AlCl3 in C2/m, +2% biaxial strain in the (001) plane | r2SCAN+rVV10 | calculated band gap: 5.8 eV
In2GaAlSb4 in I-4 | PBE+D3 | calculated band gap: 0.3 eV
GeBiSbTe4, 2D slab, +1% in-plane biaxial strain | PBE0@PBE | calculated band gap: 1.3 eV
δ′-NbN, -3% isotropic strain within the (10-10) plane | DFT-PBEsol | calculated band gap: 0.0 eV [experiment: unstrained NbN (δ, cubic, Fm-3m): band gap = 0 eV (a metal, no gap)]
HfSn3O8 in Cmmm | HSE06@PBE | calculated band gap: 3.7 eV
rhombohedral BiAlO3 in R3c, +2% (0001) biaxial strain, out-of-plane dimension fixed | PBE0@PBE | calculated band gap: 4.9 eV
MnPtNi6 in Fm-3m, +1.5% [001] uniaxial strain, lateral dimensions fixed | DFT-PBEsol | calculated band gap: 0.0 eV
ordered AlP0.25As0.75 in R3m, +3% isotropic strain within the (0001) plane | PBE0 (remark: doubtful: the k-mesh, or the interpolation on it, may be too coarse) | calculated band gap: 2.7 eV
YAlO3 in R-3c | PBE0@PBE | calculated band gap: 7.8 eV
ordered Mg0.5Cd0.5S in R-3m, under 12 GPa | r2SCAN+D3(BJ) | calculated band gap: 2.1 eV
ordered Mg0.25Cd0.25Zn0.5O in P3m1 | GW (G0W0@PBE) | calculated band gap: 1.2 eV
MgGeSn4O6 in P4mm, under 1.5 GPa | HSE06@PBE | calculated band gap: 0.9 eV
In2NAs in P3m1, +1% isotropic strain within the (0001) plane | PBE+D3 | calculated band gap: 0.0 eV
ScYAl2O6 in Fm-3m | DFT (LDA) | calculated band gap: 1.7 eV
TlSe-type In0.5Ga0.5Se in I4/mcm, -4.5% (100) biaxial strain, out-of-plane dimension fixed | rVV10 | calculated band gap: 0.0 eV
HfSiC2 in R3m, +1% biaxial strain in the (0001) plane | DFT-PBEsol | calculated band gap: 1.2 eV
ordered Mg0.5Zn0.5Te in P3m1 | HSE06@PBE | calculated band gap: 2.0 eV
Bi3Sb3Se2STe6, 2D slab, in-plane uniaxial ε = +1.5%, ⊥ shortest lattice translation | DFT-PBE | calculated band gap: 0.9 eV
ordered Sc0.6In0.4N in I4/mmm, -1% isotropic strain within the (001) plane | revTPSS | calculated band gap: 0.3 eV
MoTe2, sheet | DFT-r2SCAN | calculated band gap: 1.1 eV
BeY3PS4 in P-43m | GW (G0W0@PBE) | calculated band gap: 2.7 eV
InSbSe3 in R3m, under 2 GPa | DFT (LDA) | calculated band gap: 0.0 eV [experiment: InSbSe3 (Pnma) at ambient pressure: band gap = 0.92 eV (optical measurement)]
LaScAlN3 in P3m1 | DFT-r2SCAN | calculated band gap: 0.3 eV
W3MoGeSi7 in Pmm2, +0.75% shear strain between [001] and [010] | DFT-r2SCAN | calculated band gap: 0.0 eV